First-principles data

When H3PdSr (Pm-3m, No. 221) is calculated with r²SCAN, the hyperbolic window width ΔE is 0.00 eV and the minimum plasma frequency over polarization directions is 5.57 eV.
When CrB4 (Pnnm) is calculated with r²SCAN, the average volume per atom is 7 Å^3/atom. In experiments on CrB4 (Immm), the volume is 7.48 Å³/atom (293 K, diffraction).
We ran r²SCAN on NaAgWO4 (P21) and found that its ρ_calc is 5.88 g cm⁻³, its energy above the lowest-energy combination of other phases is 53 meV atom⁻¹ and its cohesive energy is 5.15 eV/atom.
When C2OsPr (Amm2, No. 38) is calculated with PBEsol, the isochoric thermal pressure coefficient γV at 300 K calculated with PBEsol is 2.84 MPa/K and the PBEsol magnitude of the mean linear thermal expansivity at T = 300 K is 6.2 ppm/°C.